DFT results

Formula; Symmetry; System; Method; Result; measured
orthorhombic GaIrSc; Pnma; -; PBE; volume 17.3 Å³/atom; -
tellurobismuthite (dibismuth tritelluride); -; -; r2SCAN+D4; "density 7.50 g/cm³; energy above competing phases -64 meV/atom"; density = 7.7 g/cm³ (tetradymite)
BaTa2V2O11; Cm; -; DD-r2SCANH with spin-orbit coupling; excess of the least direct gap over the band gap by DD-r2SCANH 0.00 eV; -
rhombohedral Mg₂Ho₃N₄; R3̄m; -; r2SCAN; "density 8.24 g/cm³; energy above competing phases 113 meV/atom; states at Fermi level 0.10 per eV per atom"; -
Pd2O3F2; C2/m; -; r2SCAN; volume 11.2 Å³/atom; -
tetragonal ordered LiNi₂Ge₀.₅Si₀.₅; P4/mmm; -; r2SCAN; "phonon-limited resistivity at 300 K along the best direction in r2SCAN 7.97 μΩ cm; ratio of the highest to the lowest resistivity by direction in r2SCAN 1.04; phonon-limited resistivity at 77 K by Ziman's formula in r2SCAN 1.25 μΩ cm; rise of the phonon-limited resistivity with temperature at 300 K in r2SCAN 0.37 % per K; Drude lifetime of the electrons at 300 K in r2SCAN 13.6 fs; plasma energy in r2SCAN 6.63 eV"; -
cubic GaAgCs₂F₆; Fm3̄m; -; r2SCAN+rVV10; "highest vibration at Γ, without the longitudinal shift 523 cm⁻¹; frequency of the strongest Raman line 523 cm⁻¹; scattering efficiency of the strongest Raman line above 50 cm⁻¹ 38.4 10⁻⁹ per cm and steradian; scattering efficiency of all the Raman lines above 50 cm⁻¹, longitudinal ones aside 45.6 10⁻⁹ per cm and steradian; share of the strongest Raman line in the spectrum's area 84 %"; -
tetragonal PtLa₂BaO₅; P4/mbm; -; r2SCAN; volume 15.8 Å³/atom; volume = 15.73 Å³/atom (diffraction)
tetragonal Be₅CN₂; I4̄m2; -; r2SCAN; energy of formation -0.76 eV/atom; -
tetragonal anhydrous lithium hydroxide; I4₁/acd; -; r2SCAN; volume 7.6 Å³/atom; LiOH (P4/nmm): volume = 9.08 Å³/atom (diffraction)
KPt2Be2; I4/mmm; -; r2SCAN; energy of formation -0.43 eV/atom; -
orthorhombic GaAgCs₄Te₄; I222; -; r2SCAN; volume 44.6 Å³/atom; -
rhombohedral Ca₂PoI₂; R3̄m; temperature: 300, bands: hse06, carriers: holes, doping: 19; perturbation theory (r2SCAN); electronic permittivity, as AMSET was given it 4.5; -
orthorhombic HgRbF₃; Cmce; -; r2SCAN; "density 5.65 g/cm³; cohesive energy 2.89 eV/atom"; -
Li2Y2S3; R-3m; wavelength: 633, thickness: 10; PBEsol, for the best-conducting or the mean polarisation; energy of the lowest plasmon for the best-conducting or the mean polarisation 2.63 eV; -
Cs2CaHfO4; P21/m; -; r2SCAN; "electronic permittivity 3.07; lowest optical vibration at Γ 40 cm⁻¹; highest vibration at Γ, with the longitudinal shift 757 cm⁻¹"; -
LiBiO2; P2/c; -; r2SCAN; "hole mass in the heaviest direction 4.01 mₑ; holes' distance to the next band at their edge 0.13 eV; electrons' least distance to the next band, among the states near their edge 0.01 eV; holes' least distance to the next band, among the states near their edge 0.00 eV"; -
La2SnBr2; R-3m; -; rev-vdW-DF2; volume 35.4 Å³/atom; -
trigonal Mg₄CuAsS₃; P3m1; -; r2SCAN; mean electron mass 0.20 m_e; -
hexagonal Cu₂Sr₂I; P6̄m2; -; PBEsol; resistivity at 300 K of a square wire 8 nm wide 23.7 μΩ cm; -
γ-lithium metaborate; -; -; r2SCAN; energy of formation -2.56 eV/atom; LiBO2 (P21/c): formation enthalpy = -1032.2 kJ/mol (298.15 K)
hexagonal CuNaTe; P6₃/mmc; -; HSE06; calculated least direct gap 1.69 eV; -
tetragonal Ni₄La₂GeP₃; P4mm; -; r2SCAN; mean screening shift of Ni 2p3/2 -0.10 eV; -
monoclinic ZrAg₂Br₆; C2/m; -; r2SCAN; electronic permittivity by r2SCAN 4.25; -
tetragonal dilithium sulfide; P4/nmm; -; r2SCAN; "density 1.74 g/cm³; cohesive energy 3.46 eV/atom"; "Li2S (Fm-3m): density = 1.66 g/cm³; Li2S (antifluorite, Fm-3m): cohesive energy = 250.8 kcal/mol"
cubic RhLaH₃; Pm3̄m; -; r2SCAN; "density 7.47 g/cm³; energy above competing phases 10 meV/atom; states at Fermi level 0.34 per eV per atom"; -
monoclinic lithium zirconium oxide; C2/m; -; r2SCAN+rVV10; energy of formation -2.96 eV/atom; Li2ZrO3 (C2/c): formation enthalpy = -1762 kJ/mol, or -3.044 eV/atom (298 K, Kubaschewski's thermochemical tables)
monoclinic ordered K₀.₅Na₀.₅BeF₃; C2/c; -; r2SCAN; electronic permittivity 1.86; -
Na2Li2SeS; P-6m2; -; r2SCAN+rVV10; volume 18.5 Å³/atom; -
tetragonal Ga₂Pd₂Sr; I4/mmm; -; r2SCAN; net moment 0.00 μB/atom; -
trigonal Ge₂SeCl₂; P3̄m1; -; r2SCAN+D4; mean electron mass 0.34 m_e; -
Na3AgO2; Ibam; -; r2SCAN; volume 14.4 Å³/atom; volume = 14.74 Å³/atom (diffraction)